First-principles data

Formula & Symmetry & Case & experiment & Functional & Remark & Result \\
\hline
Sn$_2$CGe & Pmm2 & - & - & PET-OMAD-S (machine-learned potential) & doubtful: it relaxed to a cell whose proportions differ from the given one's by over 8%; without LO-TO splitting & maximum zone-center phonon frequency (no LO-TO splitting) 623 cm-1 \\
pyrite-type TiO$_2$ & - & - & TiO2 (P42/mnm): volume 10.41 Å³/atom (diffraction) & rigid-ion Morse (force field) & - & average volume per atom 10 Å³ per atom \\
gamma-VH2 & Fm-3m & - & - & r2SCAN meta-GGA & without LO-TO splitting & maximum zone-center phonon frequency (no LO-TO splitting) 1393 cm-1 \\
SnZrS$_4$ & - & 2D form & - & DFT (PBEsol) & - & theoretical E$_{gap}$ 0.2 eV \\
ThPt5 & P6/mmm & - & - & PET-OMat-S (machine-learned potential) & - & lowest zone-centre optic mode frequency (negative when imaginary) 17.34 cm-1 \\
ordered Ge$_{0.25}$Si$_{0.75}$O$_2$ & C2 & - & - & DFT (PBEsol) & - & electron band mass 0.62 mₑ \\
Hf$_4$CN$_3$ & C2/m & started as C2/m (form 2) & - & DFT (PBEsol) & - & electronic DOS in a window of about ±0.4 eV centered on the Fermi energy 0.248 states/eV per atom; relative energy E$_{rel}$ vs. the C2/m (form 1) polymorph -4.82 meV/atom \\
Sn$_3$SrBa$_2$O$_9$ & P4/mmm & - & - & DFT (PBE) & - & average volume per atom 14 Å³ per atom \\
Ti$_3$O$_5$ & C2/m & +0.5% biaxial strain in the (100) plane & - & DFT (PBE) & - & electronic DOS in a window of about ±0.4 eV centered on the Fermi energy 0.406 states/eV per atom \\
InS & P$\bar{6}$m2 & - & InS (Pnnm): highest zone-centre phonon 317.6 cm⁻¹ (single crystal, 300 K, Raman scattering) & PBE+D3(BJ) & without LO-TO splitting & maximum zone-center phonon frequency (no LO-TO splitting) 289 cm-1 \\
LiCaAlF6 & P-31c & - & refractive index 1.39 (trigonal, single crystal, average index) & DFT (PBE) & - & lowest zone-centre optic mode frequency (negative when imaginary) 97.87 cm-1; mean clamped-ion dielectric constant 2.034; directionally averaged long-wavelength refractive index 1.426; optical anisotropy Δn (n$_e$ − n$_o$) 0.001 \\
wurtzite CdTe & P63mc & - & CdTe (F-43m): volume 34.01 Å³/atom (diffraction) & r2SCAN+D3(BJ) & - & average volume per atom 34 Å³ per atom \\
Tl$_3$BrI$_2$ & P4/mmm & - & - & HSE06@PBE & - & theoretical lowest direct band-gap energy E$_{dir}$ 2.243 eV \\
Al$_2$BaB$_2$O$_7$ & R32 & +3% biaxial strain in the (0001) plane & - & DFT (PBEsol) & - & out-of-plane strain ε$_⊥$ for the (0001) orientation -3.085 % \\
Ga2S2Te & I41md & +1.6% biaxial strain in the (001) plane & - & DFT (PBEsol) & - & out-of-plane strain ε$_⊥$ for the (001) orientation -0.788 % \\
Cu$_2$Mn$_2$AsBi & P4mm & - & - & DFT (PBEsol) & - & ΔH$_f$ 0.2 eV/atom \\
Sn$_2$Pb$_2$S$_3$Se & R3m & +1.8% shear strain between [0001] and [1-100] & - & DFT (PBE) & - & strain energy 0.549 meV/atom; shear stress 0.472 GPa \\
WMoO6 & P4/mmm & at 6 GPa & - & GLLB-SC & - & theoretical lowest direct band-gap energy E$_{dir}$ 1.562 eV \\
Mn & Im$\bar{3}$m & at 9 GPa & Mn (I-43m) at ambient pressure: volume 12.20 Å³/atom (diffraction) & MEAM (force field) & - & average volume per atom 12 Å³ per atom \\
W$_2$ZnMgO$_8$ & P2 & +1% biaxial strain in the (001) plane & - & PBE0@PBE & - & theoretical E$_{gap}$ 5.5 eV \\
Sc3InN4 & Pm-3m & -1.6% biaxial strain in the (001) plane & - & DFT (PBE) & doubtful & static k value 73 \\
Li$_6$O$_2$ClBr & P4/mmm & -2% biaxial strain in the (001) plane & - & DFT (PBEsol) & - & average volume per atom 11 Å³ per atom \\
WP & P-6m2 & - & WP (Pnma): volume 14.39 Å³/atom (diffraction) & WC & - & average volume per atom 14 Å³ per atom \\
Pb$_4$AuPd$_3$Li$_4$ & C222 & - & - & DFT (PBEsol) & - & calculated density 9.330 g/cm³; mean NN distance 2.790 Å; unit cell dimension a 9.129 Å; lattice constant b 9.544 Å; length of lattice vector c 5.609 Å; mean Li-site bond distance (CN = 15) 3.270 Å \\